{"formula": "Mo₂C", "sg": "No. 162", "xc": "PBEsol", "N(E) within ~0.4 eV of EF [states/eV per atom]": 0.641}
{"formula": "Al₃ZnCa₃Ge₂(10-10) surface", "sg": "No. 189", "case": "18.1 Å thick layer", "xc": "HSE06", "computed band-gap energy [eV]": 0.0}
{"formula": "Mg₃Ca(10-11) surface", "sg": "No. 194", "case": "3.9 Å thick layer", "xc": "HISS", "computed band-gap energy [eV]": 0.0}
{"formula": "Zn₂Au₁₀Sr", "sg": "No. 2", "case": "Auᵢ⁰, relative to the pure elements, supercell of 26 atoms", "xc": "SOGGA11", "remark": "doubtful: it includes the strain energy of another functional's geometry", "defect formation energy [eV]": 1.4}
{"formula": "InPt₂Sc", "case": "(110) thin film, ≈7 Å thick, In → Al substitution at the outermost In sites", "xc": "PBEsol", "mean distance to the closest neighbouring atom [Å]": 2.715, "thickness between the outermost atoms [Å]": 4.892, "minimum distance d_min from a substitution site to any atom in the rest of the slab [Å]": 2.674}
{"formula": "layered perovskite MoSr₂O₄", "xc": "r2SCAN", "computed band-gap energy [eV]": 0.0, "measured": "band gap 0 eV (a metal, no gap)"}
{"formula": "InYN₂", "sg": "No. 47", "xc": "r2SCAN", "bulk modulus B [GPa]": 174}
{"formula": "D0c AlPt₃", "xc": "SG4", "N(E) within ~0.4 eV of EF [states/eV per atom]": 0.523}
{"formula": "InMgCa", "sg": "No. 62", "case": "Ca(Mg)⁰, relative to the pure elements, supercell of 24 atoms", "xc": "PBEsol", "defect formation energy [eV]": 0.3}
{"formula": "Pd3Au3Cu2", "sg": "Immm", "case": "(100) surface, 3.9 Å film", "xc": "r2SCAN", "vacuum work function [eV]": 5.0}
{"formula": "In₃Sc₆Cd₂Mg", "sg": "No. 12", "xc": "r2SCAN", "volume per atom [Å3/atom]": 22}
{"formula": "AgMnSe2", "sg": "R3m", "case": "(11-20) surface, 7.3 Å film", "xc": "HSE06", "remark": "not the ground state", "largest local spin magnetic moment μ_spin [μ_B]": 4.181}